1. NiMoGe [Imma]: DFT-LDA DOS within ~0.2 eV of EF 0.657 states/eV per atom
2. Al9Ti2Y [P-3m1]: PET-OMAD-S (machine-learned potential) Voigt–Reuss–Hill shear modulus 60.36 GPa, Young's modulus (Voigt–Reuss–Hill average) 148.1 GPa, maximum zone-centre vibrational frequency of the computational cell 354.6 1/cm, mixing enthalpy with respect to Pm-3m YAl3 and Pm-3m TiAl3 22.05 meV atom⁻¹, Poisson's ratio νH in the Hill approximation 0.226, longitudinal acoustic velocity (polycrystalline average) 6.900 km s⁻¹
3. SrZnSi [I41md]: GGA-PBEsol (remark: without LO-TO splitting) highest optical phonon frequency at Γ 290 1/cm
4. In5N2As3 [R3m], external pressure of 3 GPa: HSE average volume per atom 21.9 Å3/atom
5. RhTi [P2/m]: r²SCAN formation energy per atom -0.82 eV per atom [lab value: RhTi (phase not stated): formation enthalpy -143 kJ/mol, or -0.741 eV/atom (calorimetry at 1400 K, high-temperature mixing calorimetry)]
6. Ta3V2 [R-3m], in the unit cell of V2Mo3: r²SCAN electron-phonon resistivity at 300 K 23.5 micro-ohm cm
7. Pb3MgS2Se2 [R-3m]: PET-OMAD-S (machine-learned potential) formation energy per atom -0.72 eV per atom
8. wurtzite cadmium(II) sulfide, uniaxial strain ∥ [11-20]: -1%: GGA-PBEsol (remark: without LO-TO splitting) highest optical phonon frequency at Γ 297 1/cm [lab value: CdS (F-43m): highest zone-centre phonon 246 cm⁻¹ (film, 4.1 nm, 100 K, in situ resonant Raman)]